Formula, Space group, Case, Method, Remark, Result, experiment
Cd2Zn4S3Te3, Cm, (001) plane strained biaxially by +2%, r2SCAN meta-GGA, -, mean atomic volume 26 Å3/atom, -
Sc3Ga2AlN6, P3m1, -, AM05, -, "calculated direct gap E_g,dir 2.608 eV", -
Au2ScGaO4, P-3m1, -, SevenNet-0 (machine-learned potential), -, E_f -1.7 eV/atom, -
zinc blende GaAs, F-43m, [001] axis strained uniaxially by -3%, GGA-PBE, without LO-TO splitting, highest Γ-point phonon frequency 261 1/cm, unstrained GaAs (F-43m): highest zone-centre phonon 267.5 cm⁻¹ (zone-centre TO phonon)
WSiC2, P3m1, +0.5% uniaxial strain along [11-20], GGA-PBEsol, -, length of lattice vector a 3.094 Å; lattice parameter c 11.06 Å; density ρ 8.514 g/cm^3; average nearest-neighbour interatomic distance 1.934 Å; shortest C nearest-neighbour distance 1.885 Å; longest C–neighbour distance in the first coordination sphere 2.094 Å, -
YInGa4N6, Cm, "(010) in-plane biaxial strain of +3.6%, no out-of-plane cell relaxation", HSE06@PBE, -, "calculated direct gap E_g,dir 2.009 eV", -
Ni2Ge, P63/mmc, -, GGA-PBEsol, -, mean atomic volume 11 Å3/atom, -
TaW4, C2/m, (001) plane strained biaxially by -1.2%, GGA-PBEsol, -, length of lattice vector a 12.93 Å; b-axis lattice constant 4.432 Å; lattice parameter c 2.784 Å; density ρ 19.27 g/cm^3; average nearest-neighbour interatomic distance 2.699 Å; shortest Ta nearest-neighbour distance 2.731 Å, -
laurite (RuS2), -, (001) plane strained biaxially by +1.5%, HSE06@PBE, -, "calculated direct gap E_g,dir 2.096 eV", unstrained RuS2 (Pa-3): smallest direct gap 1.85 eV
Si2GeO6, C2, -, rev-vdW-DF2, doubtful, hole effective mass (harmonic mean over directions) 3.185 m_0, -
BaZnOSe, Pm, -, HSE03, -, calculated band-gap energy 1.7 eV, -
NiSb, Fm-3m, -, AM05, doubtful: it includes the strain energy of another functional's geometry, structural energy difference relative to the P63/mmc form 304.1 meV atom⁻¹, -
BiSbTe3, C2/m, "C2/m site ordering, fraction of unlike pairs = 67%", MACE-MPA-0+D3(BJ) (machine-learned potential), -, energy relative to the C2/m ordering with 56% unlike pairs 0.229 meV atom⁻¹, -
SrHg4S5, R-3m, -, GGA-PBEsol, -, E_f -0.4 eV/atom, -
Ba2CoZnS4, P4/mmm, -, r2SCAN meta-GGA, doubtful, net magnetic moment μ 0.3 μB per atom, -
rock salt TiN, -, [111] axis strained uniaxially by +0.5%, r2SCAN meta-GGA, -, electronic density of states near the Fermi level (within about 0.2 eV) 0.414 states/eV per atom; average v_F 7.209 10⁵ m/s, -